DFT results

Q: What does CAM-B3LYP give for β-NaFeO2-type zinc germanium dinitride (r²SCAN-relaxed geometry)?
A: The calculated bandgap is 6.3 eV.
In the lab, ZnGeN2 (Pna21) shows a band gap of 3.4 eV (photoluminescence).

Q: What does r2SCAN meta-GGA give for calcium ferrite-type strontium indium oxide?
A: The mean atomic volume is 13 Å³/atom.
Experimentally, it has a volume of 13.10 Å³/atom (diffraction).

Task: estimate the rev-vdW-DF2 result for platinum.
Answer: magnetization M 0.0 μB per atom

Task: estimate the PBE+D3 result for YNi2B2C (space group I4/mmm).
Answer: compressional wave velocity v_p 6.92 km/s, transverse sound velocity 3.55 km/s and θ_D 534 K
Experiment gives it a Debye temperature of 533 K (single crystal, calorimetric, relaxation calorimetry).

Task: estimate the r2SCAN meta-GGA result for sodium bromate (space group P2_13).
Answer: ΔH_f -0.6 eV/atom
As measured, it has a formation enthalpy of -343 kJ/mol.

Task: estimate the QSGW with the vertex result for vacancy-ordered double perovskite dicesium tin hexaiodide (r2SCAN+rVV10 optimized structure).
Answer: calculated bandgap 1.7 eV

Task: estimate the HSEsol result for Hg3AsS4Br (space group P6_3mc).
Answer: ΔH_f -0.3 eV/atom

Task: estimate the r²SCAN+D4 result for ErAu2 (space group I4/mmm).
Answer: mean atomic volume 20 Å³/atom
In the lab, it shows a volume of 19.94 Å³/atom (diffraction).

Q: What does r²SCAN+D4 give for aluminium nitride?
A: The mean atomic volume is 10 Å³/atom.
In the lab, AlN (P63mc) shows a volume of 10.43 Å³/atom (diffraction).

Q: What does r²SCAN0 give for wurtzite magnesium telluride?
A: The unit cell dimension a is 4.568 angstrom and the lattice constant c is 7.410 angstrom.
Measurements on it find a = 4.54, c = 7.395 Å.

Q: What does HSE06+D3 give for caesium iodate (space group R3m)?
A: The mean atomic volume is 20 Å³/atom.
As measured, CsIO3 (R3m) has a volume of 20.37 Å³/atom (296 K, diffraction).

Q: What does optB86b-vdW give for chalcopyrite silver thioaluminate?
A: The calculated bandgap is 1.9 eV.
When it is measured, the band gap is 3.13 eV (single crystal, room-temperature gap).